- SnGeSi (space group P3m1): r²SCAN lowest optical phonon at the zone centre (negative if imaginary) 48.00 cm⁻¹
- GaAlN2 (space group P4/mmm), at 3 GPa: WC lowest optical phonon at the zone centre (negative if imaginary) 236.2 cm⁻¹
- Cs2SbOF5 (space group I4mm): PBEsol bulk modulus 14 GPa
- Ba3SrCa4Sb4 (space group Amm2): r²SCAN highest zone-centre vibration of the computed cell 219.2 cm⁻¹, energy of mixing from SrCaSb and BaCaSb in the I4/mmm structure 5.202 meV/atom
- indium orthoniobate (InNbO4) (space group Pnc2): r2SCAN+D3(BJ)-ATM volume 12.1 Å³ per atom [measured: InNbO4 (P2/c): volume 11.96 Å³/atom (diffraction)]
- Sn3S2Se (space group Immm), on the lattice of Pb3S2Se: PET-MAD-S 1.6 (machine-learned potential) (remark: without LO-TO splitting) highest zone-center phonon frequency 157 cm⁻¹
- Mn4Zn3GaSi4 (space group Amm2): PET-OMat-S (machine-learned potential) shear modulus (Hill average) 59.22 GPa, Young's modulus (Hill average) 151.4 GPa, Poisson's ratio (Hill average) 0.278, longitudinal speed of sound in a polycrystal 5.731 km/s, transverse speed of sound in a polycrystal 3.178 km/s, elastic Debye temperature 436.1 K
- NaIr2 (space group Fd-3m): optB88-vdW formation energy 0.29 eV per atom
- KLi2F3 (space group Immm), +1.6% biaxial strain in the (010) plane, other dimensions held: evGW0@PBEsol calculated band gap 11.54 eV
- CsRbAu2Cl2F4 (space group Cm): PBEsol (remark: doubtful) lattice constant a 10.21 Å
- Mg5PdGa (space group P4/mmm): r2SCAN-L volume 19.8 Å³ per atom
- NbCdI4 (space group C2/m): HSE06+D3(BJ) lowest optical phonon at the zone centre (negative if imaginary) 49.90 cm⁻¹
- MgCdZn2Te2Se2 (space group C2): MGGAC mean electron effective mass 0.18 electron masses
- magnesium silicon nitride (MgSiN2) (space group R3m): r2SCANh calculated band gap 2.86 eV [measured: MgSiN2 (wurtzite-type superstructure, orthorhombic, Pna21): band gap 5.6 eV (powder, X-ray absorption and emission spectroscopy)]
- Sr2CaO2ClBr (space group I4mm): MS1 calculated smallest direct gap 3.889 eV
- AgCuGa2Te3S (space group Cm): BEEF-vdW volume 28.0 Å³ per atom
- mercuric telluride (HgTe) (space group Pnma): HSE06+D3(BJ) formation energy -0.17 eV per atom [measured: HgTe (F-43m): formation enthalpy -33.9 kJ/mol (298 K)]
- MnAlF5 (space group Immm), +1.6% biaxial strain in the (100) plane: mTASK net magnetic moment 0.71 μB per atom
- Ba2LaZrO6 (space group C2/m), -2.4% uniaxial strain along [010], other dimensions held: MACE-MPA-0 (machine-learned potential) lowest optical phonon at the zone centre (negative if imaginary) 46.55 cm⁻¹
- Ir2ZnAl (space group P4/mmm): rev-vdW-DF2 elastic Debye temperature 383.0 K
- 6H-ZnS (space group P63mc): HSE06 (remark: doubtful: it includes the strain energy of another functional's geometry) formation energy -0.97 eV per atom [measured: ZnS (phase not stated): formation enthalpy -206 kJ/mol (298 K)]
- Sn3GeS2Se6 (space group P3m1), +1.2% uniaxial strain along [1-100]: rVV10 (remark: without LO-TO splitting) highest zone-center phonon frequency 291 cm⁻¹
- CoHgC4N4Se3S (space group P1), on the lattice of CdHgC4N4Se3S: r²SCAN net magnetic moment 0.21 μB per atom
- InGaAl4N3P3 (space group Cm): PET-MAD-S 1.6 (machine-learned potential) volume 15.8 Å³ per atom